* monoclinic Mg2Si2AsP3 (C2, #5): AFQMC on the volume (with the RPA's size correction) bulk modulus K calculated with AFQMC 77.6 GPa, equilibrium volume V0 from auxiliary-field QMC 21.30 Å3/atom, volume correction ΔV/V from AFQMC -0.7 %
* tetragonal SiS2 (I-42d), (112) surface: r²SCAN+rVV10 E_surf 0.8 J/m^2
* cubic intermetallic MnNi7 (Fm-3m, #225): r²SCAN max. atomic moment 3.51 μ_B, Js 1.15 T, spin polarization ratio at the Fermi energy (absolute value) 67 %, energy advantage of parallel spin alignment over the best alternative arrangement 87 meV per magnetic atom
* tetragonal platinum tin silicide (PtSnSi) (P4/nmm, #129): r²SCAN+rVV10 D_calc 9.89 g cm⁻³, energy above the lowest-energy combination of other phases 76 meV per atom, cohesive energy of the solid 5.18 eV/atom, N(EF) 0.30 per eV per atom
* orthorhombic trisulfane (Fdd2, #43): r²SCAN+D4 D_calc 1.74 g cm⁻³, energy above the lowest-energy combination of other phases 57 meV per atom
* bonazziite (tetraarsenic tetrasulfide): HSE06+D3 cell volume per atom 23 Å3/atom [lab value: volume 25.36 Å³/atom (diffraction)]
* orthorhombic Sc4GeS2 (Cmcm, #63): r²SCAN enthalpy of formation -1.5 eV/atom
* rhombohedral BiSbTe3 (R3m, #160): HSE06 theoretical minimum direct energy gap 0.64 eV
* K6Li2MnMo6O24·12H2O (R-3m): r²SCAN+U+rVV10 bulk modulus K 41 GPa
* cubic copper gallium chromium selenide (CuGaCr4Se8) (F-43m, #216): PBEsol+DMFT at 600 K with a fixed double counting, paramagnetic PM-state E_gap (DMFT) 0.5 eV, largest instantaneous local magnetic moment along one axis from DMFT 3.46 μ_B, long-lived local magnetic moment (DMFT) 3.25 μ_B
* rhombohedral nickel indium selenide (Ni3In2Se2) (R-3m, #166): r²SCAN enthalpy of formation -0.4 eV/atom
* monoclinic copper technetium iodide (Cu2TcI6) (P2_1/c, #14), (001) face: r²SCAN E_surf 0.0 J/m^2
* orthorhombic barium indate: r²SCAN D_calc 6.33 g cm⁻³, energy above the lowest-energy combination of other phases 1 meV per atom, cohesive energy of the solid 4.88 eV/atom
* monoclinic TlBiP2S6 (P2_1, #4): r²SCAN+rVV10 enthalpy of formation -0.4 eV/atom
* Li2NiP2O7 (P21): r²SCAN+U enthalpy of formation -2.4 eV/atom
* orthorhombic potassium iron sulfide (KFe2S3) (Cmcm, #63): r²SCAN bulk modulus K 21 GPa